Calculated properties

Task: estimate the DFT-r2SCAN result for Rb2CoSe2 (Ibam) (remark: not the ground state).
Answer: largest on-site spin moment 2.457 μB

Q: What does vdW-DF2 give for Rb2MnCl5Br (I4mm)?
A: The largest on-site spin moment is 2.953 μB.

Task: estimate the HISS result for Ni8N(111) surface (Fm-3m) (4.1 Å thick layer) (remark: doubtful).
Answer: largest on-site spin moment 0.910 μB

Task: estimate the HISS result for BaCrS2(100) surface (P4/nmm) (6.8 Å thick layer).
Answer: largest on-site spin moment 3.484 μB

Q: What does DFT-r2SCAN give for HgCoC4N4Se4 (P1)?
A: The largest on-site spin moment is 2.479 μB.

Task: estimate the rVV10 result for BaRh2F12 (P-1).
Answer: largest on-site spin moment 0.988 μB

Task: estimate the MS-B86bl result for Bi2Fe4O9 (Pbam) (remark: not the ground state).
Answer: largest on-site spin moment 3.992 μB
As measured, it has an ordered moment of 3.52 μB (single crystal, for Fe, 15 K, single-crystal neutron diffraction).

Task: estimate the HISS result for the (100) surface of Rb2VCl3F (Immm) (8.4 Å film) (remark: not the ground state; doubtful: the run may have ended in a false, metastable or unconverged electronic or spin state).
Answer: largest on-site spin moment 2.382 μB

Q: What does DFT-PBEsol give for KTbS2(11-20) surface (R-3m) (4.0 Å thick layer)?
A: The largest on-site spin moment is 5.858 μB.

Q: What does DFT-HSE06 give for a neutral native N interstitial in Sr3VN3 (Cmcm) (28-atom host supercell) (remark: doubtful: differences from other cells or methods may come from unequal k-meshes, smearings or other settings)?
A: The largest on-site spin moment is 0.592 μB.

Task: estimate the DFT-r2SCAN result for Mo replacing Sn in Ruddlesden-Popper Ba2SnO4 (1-in-5 replacement) (remark: doubtful).
Answer: largest on-site spin moment 1.227 μB

Task: estimate the DFT-PBEsol result for Ta substituting for Hf in HfGaF5 (C2/c) (1 in 4) (remark: doubtful: differences from other cells or methods may come from unequal k-meshes, smearings or other settings).
Answer: largest on-site spin moment 0.417 μB

Q: What does DFT-PBEsol give for the (11-20) surface of RbMgCrBr6 (P312) (13.3 Å film)?
A: The largest on-site spin moment is 2.867 μB.

Q: What does PBEsol+U give for LaCrCl5F (I4mm)?
A: The largest on-site spin moment is 2.935 μB.

Task: estimate the DFT-r2SCAN result for TiVMo2O10 (P4).
Answer: largest on-site spin moment 0.942 μB

Task: estimate the DFT-HSE06 result for In2Ga2ZnCuO8 (Pm).
Answer: largest on-site spin moment 0.775 μB

Task: estimate the DFT-HSE06 result for MnP-type VS(110) surface (5.5 Å thick layer) (remark: doubtful).
Answer: largest on-site spin moment 2.591 μB

Q: What does DFT-HSE06 give for LiErNiSn (F-43m)?
A: The largest on-site spin moment is 2.983 μB.

Task: estimate the DFT-HSE06 result for LiGdO2(100) surface (Pnma) (11.3 Å thick layer).
Answer: largest on-site spin moment 6.842 μB

Q: What does DFT-HSE06 give for MgSnCoF6(11-20) surface (P312) (5.3 Å thick layer)?
A: The largest on-site spin moment is 2.658 μB.

Q: What does DFT-HSE06 give for a sheet of RhMnSe4 (P2/m) (2 layers)?
A: The largest on-site spin moment is 3.661 μB.

Task: estimate the rVV10 result for a freestanding sheet of UNI (P4/nmm) (layer count 2).
Answer: largest on-site spin moment 1.594 μB

Q: What does DFT-HSE06 give for dittmarite-type KH2NiPO5?
A: The largest on-site spin moment is 1.764 μB.

Task: estimate the DFT-r2SCAN result for AcCuTeO6 (P312).
Answer: largest on-site spin moment 1.030 μB